Simulation summary

Task: estimate the MACE-MPA-0 (machine-learned potential) result for the Fe-Ru-Pt compound FeRuPt2 [P4/mmm, no. 123].
Answer: V/N 14.5 Å^3/atom

Task: estimate the r²SCAN result for defect chalcopyrite CdAl2Se4 [I-4].
Answer: V/N 26.1 Å^3/atom
When it is measured, the volume is 25.20 Å³/atom (diffraction).

Q: What does r²SCAN give for YRuIr [Imma] (-3% biaxial strain in the (001) plane)?
A: The V/N is 17.4 Å^3/atom.

Q: What does HSE give for the Zr-Ag-Al compound Zr2AgAl [P4/mmm, no. 123]?
A: The V/N is 19.4 Å^3/atom.

Task: estimate the r²SCAN result for BaMgRh2N2 [P4/mmm].
Answer: V/N 18.2 Å^3/atom

Task: estimate the GGA-PBEsol result for Ca6SeTe5 [C2/m, no. 12].
Answer: V/N 30.1 Å^3/atom

Task: estimate the SG4 result for the cesium rubidium lithium selenide CsRbLi2Se2 [P4mm, no. 99].
Answer: V/N 27.2 Å^3/atom

Task: estimate the LDA result for P2Se [P21/m] (+1.5% biaxial strain in the (001) plane).
Answer: V/N 20.1 Å^3/atom

Q: What does optB88-vdW give for CdAt2 [R-3m, no. 166] (at 2 GPa)?
A: The V/N is 37.4 Å^3/atom.

Q: What does GGA-PBEsol give for the rubidium potassium oxide RbKO [R-3m, no. 166]?
A: The V/N is 23.0 Å^3/atom.

Task: estimate the r²SCAN result for MoPt3 [I4/mmm].
Answer: V/N 15.2 Å^3/atom

Q: What does LDA give for In2Al2SbAs3 [Cm, no. 8]?
A: The V/N is 26.2 Å^3/atom.

Q: What does r²SCAN give for Li2SrSnTe2Se2 [Fmm2]?
A: The V/N is 28.8 Å^3/atom.

Task: estimate the GGA-PBEsol result for BaMgZnAl [F-43m] (at 1.5 GPa).
Answer: V/N 24.0 Å^3/atom

Task: estimate the HSEsol result for the Ag-Ir-Cu compound AgIr2Cu [P4/mmm, no. 123].
Answer: V/N 14.0 Å^3/atom

Task: estimate the GGA-PBEsol result for NbVFe2Sb2 [P-4m2].
Answer: V/N 16.4 Å^3/atom